{"compound": "LuRuO4", "space_group": "Cm", "method": "DFT (r2SCAN)", "formation energy [eV per atom]": -2.18}
{"compound": "TaNbO4Cl2", "space_group": "P21/m", "method": "r2SCAN+rVV10", "formation energy [eV per atom]": -2.60}
{"compound": "CaNiF5", "space_group": "P-1", "method": "r2SCAN+U", "formation energy [eV per atom]": -2.89}
{"compound": "NaLiAl2S4", "space_group": "Pc", "method": "DFT (r2SCAN)", "formation energy [eV per atom]": -1.43}
{"compound": "KHgVO4", "space_group": "Cmcm", "method": "DFT (r2SCAN)", "formation energy [eV per atom]": -1.90}
{"compound": "Mn3Cr2Se6", "space_group": "R-3", "method": "DFT (r2SCAN)", "formation energy [eV per atom]": -0.85}
{"compound": "Pt2Al3", "space_group": "P-3m1", "system": "no spin", "method": "DFT (r2SCAN)", "formation energy [eV per atom]": -1.09, "expt.": "Pt2Al3 (P-3m1): formation enthalpy = -475 kJ/mol (quoted from the de Boer and Pretorius compilations)"}
{"compound": "Ti7N3", "space_group": "R-3m", "method": "DFT (r2SCAN)", "formation energy [eV per atom]": -1.26}
{"compound": "Cs2Rb2Al5F19", "space_group": "P4/mmm", "method": "DFT (r2SCAN)", "formation energy [eV per atom]": -3.64}
{"compound": "RbIrF4", "space_group": "C2/c", "method": "DFT (r2SCAN)", "formation energy [eV per atom]": -2.09}
{"compound": "LiMoO2", "space_group": "Pmmn", "method": "r2SCAN+U", "formation energy [eV per atom]": -2.03}
{"compound": "AuInTe2", "space_group": "P42/mbc", "method": "r2SCAN+rVV10", "formation energy [eV per atom]": -0.21}
{"compound": "KAlAs2S5", "space_group": "C2", "method": "r2SCAN+rVV10", "formation energy [eV per atom]": -0.75}
{"compound": "K4TiS4", "space_group": "P-421c", "system": "no spin", "method": "DFT (PBE)", "formation energy [eV per atom]": -1.33}
{"compound": "KNi2O4", "space_group": "Pmmn", "method": "r2SCAN+rVV10", "formation energy [eV per atom]": -1.31}
{"compound": "CsCaRh4As4", "space_group": "P4/mmm", "method": "DFT (r2SCAN)", "formation energy [eV per atom]": -0.78}